First-principles data

Ag2GeSe2S (space group Cmc21)
functional: HSE06+D3
theoretical E_g^dir: 1.46 eV
mass density: 5.66 g/cc
energy above the convex hull of competing phases: 33 meV atom⁻¹

Ca5(PO4)3F (space group P63/m)
functional: HSE06
theoretical E_g^dir: 7.53 eV

NaZnAs (space group P4/nmm)
functional: rev-vdW-DF2
theoretical E_g^dir: 0.40 eV

CaCeV2O8 (space group I-4m2)
functional: HSE06
theoretical E_g^dir: 3.35 eV
mass density: 4.18 g/cc
energy above the convex hull of competing phases: -29 meV atom⁻¹

Ruddlesden–Popper Sr3Ti2O7
functional: HSE06
theoretical E_g^dir: 3.76 eV
mass density: 5.09 g/cc
energy above the convex hull of competing phases: -2 meV atom⁻¹

Ba3Lu2O5Te (space group P4/mmm)
functional: HSE06
theoretical E_g^dir: 3.00 eV

Ba2PrAlSe5 (space group Cmc21)
functional: HSE06
remark: 4f levels left out
theoretical E_g^dir: 2.46 eV

orthorhombic calcium titanate (space group Pnma)
functional: r²SCANh
theoretical E_g^dir: 3.68 eV
mass density: 4.08 g/cc
energy above the convex hull of competing phases: -33 meV atom⁻¹
experimental value: smallest direct gap 3.5 eV (orthorhombic perovskite, Gamma-Gamma, approximate), density 4044 kg/m³ (orthorhombic perovskite)

Sb2Te2S (space group R-3m)
functional: HSE06+D3
theoretical E_g^dir: 0.14 eV
mass density: 6.40 g/cc
energy above the convex hull of competing phases: 3 meV atom⁻¹

Sr2SiS4 (space group P21/m)
functional: HSE06
theoretical E_g^dir: 4.11 eV
experimental value: band gap 4.35 eV (monoclinic P21/m, powder, diffuse reflectance)

strontium tellurate (SrTeO4) (space group Pbcn)
functional: r²SCANh
theoretical E_g^dir: 4.22 eV
theoretical fundamental gap including spin–orbit effects: 4.21 eV
mass density: 5.05 g/cc
energy above the convex hull of competing phases: -112 meV atom⁻¹

wurtzite-stannite Cu2MgSiSe4
functional: HSE06
theoretical E_g^dir: 2.10 eV